Simulation summary

At the DFT (r2SCAN) level, tetragonal Co4Pt3 [I4/mmm] shows a calculated band gap Eg of 0.00 eV.

According to hybrid DFT (HSE06), orthorhombic Ca3MgS4 [Cmmm] has a calculated band gap Eg of 3.58 eV.

At the DFT (LDA) level, tetragonal Cu3VSe2Te2 [I-4m2] shows a calculated band gap Eg of 0.55 eV.

According to DFT (PBEsol), orthorhombic Cs2UO4 [Cmmm] (ε_[100] = +1%, uniaxial) has a calculated band gap Eg of 1.98 eV.

At the HSE06+D3(BJ) level, trigonal NbW3S3Se5 [P3m1] (+1% biaxial strain parallel to (0001)) shows a calculated band gap Eg of 0.00 eV.

At the PBEsol+D3(BJ) level, monoclinic Sb2STe2 [P2/m] (remark: doubtful: the gap is so narrow that the bands may be crossed or inverted) shows a calculated band gap Eg of 0.04 eV.

According to hybrid DFT (HSE06), L10 TiIr (shear strain of +3.6% between the [001] and [100] directions) has a calculated band gap Eg of 0.00 eV. In the lab, unstrained TiIr (phase not stated) shows a band gap of 0 eV (a metal, no gap).

At the PBEsol+DMFT level, monoclinic Co2PdPt2 [C2/m] shows a calculated band gap Eg of 0.00 eV.

At the DFT (r2SCAN) level, tetragonal In2Sc3Ga2As7 [I4mm] shows a calculated band gap Eg of 0.00 eV.

At the HSEsol level, Fe13Ge3 [Pm-3m] (+0.75% uniaxial strain along [110]) shows a calculated band gap Eg of 0.00 eV.

At the hybrid DFT (HSE06) level, tetragonal YCoGa5 [P4/mmm] (lattice fixed to that of UCoGa5) shows a calculated band gap Eg of 0.00 eV. Experiment gives unstrained YCoGa5 (P4/mmm) a band gap of 0 eV (a metal, no gap).

At the hybrid DFT (HSE06) level, tetragonal ordered Hg0.8Zn0.2Se0.2Te0.8 [I-4m2] shows a calculated band gap Eg of 0.21 eV.

According to sX-LDA, Hf4TiSSe9 [P3m1] has a calculated band gap Eg of 0.57 eV.

At the DFT (LDA) level, trigonal Sr3Li2Zn2Sb4 [P-3m1] shows a calculated band gap Eg of 0.00 eV.

At the evGW@r2SCAN level, tetragonal Li2TlNbO4 [I-42m] shows a calculated band gap Eg of 5.09 eV.

According to DFT (PBEsol), monoclinic Hf4PdPtNi2Si4 [Pm] has a calculated band gap Eg of 0.59 eV.

According to vdW-DF-cx, trigonal MnN2Se2 [P-3m1] has a calculated band gap Eg of 0.00 eV.

According to revPBE0, orthorhombic ordered Cs2AgP0.5As0.5 [Amm2] (+1.6% biaxial strain parallel to (100)) has a calculated band gap Eg of 2.42 eV.

At the SCAN0 level, tetragonal RbAgHgSe2 [I-4m2] (lattice fixed to that of RbAgHgTe2) shows a calculated band gap Eg of 1.49 eV.

According to DD-PBE0, PbTaNbV2O11 [R3m] has a calculated band gap Eg of 4.11 eV.

According to hybrid DFT (HSE06), tetragonal CuIn3Sb2Se2 [P-4m2] has a calculated band gap Eg of 0.19 eV.

According to HSE03, monoclinic PtRu2NiGe4 [Pm] has a calculated band gap Eg of 0.00 eV.

According to LDA (VWN), GeIn4STe6 [P-3m1] (on the lattice of GeSb4STe6) has a calculated band gap Eg of 0.00 eV.

According to hybrid DFT (HSE06), tetragonal SrSi6 [P4/mmm] has a calculated band gap Eg of 0.00 eV.

At the DD-r2SCANH level, Sn2SeSO10 [C2] (at 4.5 GPa) shows a calculated band gap Eg of 6.23 eV.

According to HSE12, hexagonal PF3 [P63mc] (under an applied pressure of 4 GPa) has a calculated band gap Eg of 7.98 eV.

According to HSEsol, MgMnO2 [P21/m] (+1.5% shear strain between [100] and [010]) has a calculated band gap Eg of 3.70 eV.

According to DFT (PBEsol), Ag2LaSbTe3S [Pm] has a calculated band gap Eg of 0.00 eV.

According to hybrid DFT (HSE06), orthorhombic Ti2NbVSi4 [Pmmm] (-1.5% biaxial strain parallel to (010)) has a calculated band gap Eg of 0.00 eV.

According to GW (G0W0 from PBEsol), orthorhombic MgZn5S6 [C222] has a calculated band gap Eg of 3.42 eV.

According to TM, tetragonal Pd5PbAs [P4/mmm] (lattice fixed to that of Pd5PbP) has a calculated band gap Eg of 0.00 eV.

At the HISS level, trigonal NaCrTe2 [P-3m1] shows a calculated band gap Eg of 0.74 eV.